Calculated properties

Within DFT-r2SCAN, cubic iron mononitride (FeN) (F4̄3m) is found to have a volume of 10.9 Å³/atom. When FeN (F-43m) is measured, the volume is 9.99 Å³/atom (diffraction).

Within DFT-r2SCAN, tetragonal Na₃MgP (P4/nmm) is found to have a volume of 27.9 Å³/atom.

Within r2SCAN+rVV10, orthorhombic LiInSb₂ (Pca2₁) is found to have a volume of 28.3 Å³/atom.

monoclinic Si₃O₂F₆ (C2/c) was studied in DFT-HSE06, where its volume equals 17.2 Å³/atom.

monoclinic Sc₂GeO₅ (C2/c) was studied in DFT-r2SCAN, where its volume equals 12.7 Å³/atom. Measurements on Sc2GeO5 (C2/c) find a volume of 12.69 Å³/atom (diffraction).

Within DFT-r2SCAN, monoclinic LaAg₂O₄ (C2/c) is found to have a volume of 13.8 Å³/atom.

Within DFT-r2SCAN, monoclinic Ag₄ZnP₁₂ (P2₁) is found to have a volume of 19.0 Å³/atom.

monoclinic Sc₃S₄ (C2/m) was studied in r2SCAN+rVV10, where its volume equals 19.9 Å³/atom.

rhombohedral Co₂AlRh₃S₈ (R3m) was studied in r2SCAN+rVV10, where its volume equals 16.6 Å³/atom.

Within r2SCAN+rVV10, ZnInPS (R3m) is found to have a volume of 22.7 Å³/atom.

monoclinic SrZn₂(AsO₄)₂ (P2₁/c) was studied in DFT-r2SCAN, where its volume equals 14.9 Å³/atom. When SrZn2(AsO4)2 (P21/c) is measured, the volume is 14.89 Å³/atom (diffraction).

Within DFT-PBEsol, Sc2Ti2MoIn (P4/mmm) is found to have a volume of 18.9 Å³/atom.

monoclinic KTlSe (P2₁/m) was studied in r2SCAN+rVV10, where its volume equals 33.6 Å³/atom.

orthorhombic Al₃Ge (Pmma) was studied in DFT-r2SCAN, where its volume equals 17.9 Å³/atom.

tetragonal Cu₂AuTaTe₄ (P4̄2m) was studied in r2SCANh, where its volume equals 27.9 Å³/atom.

monoclinic platinum(IV) sulfate (Pt(SO₄)₂) (C2/m) was studied in r2SCAN+rVV10, where its volume equals 12.8 Å³/atom.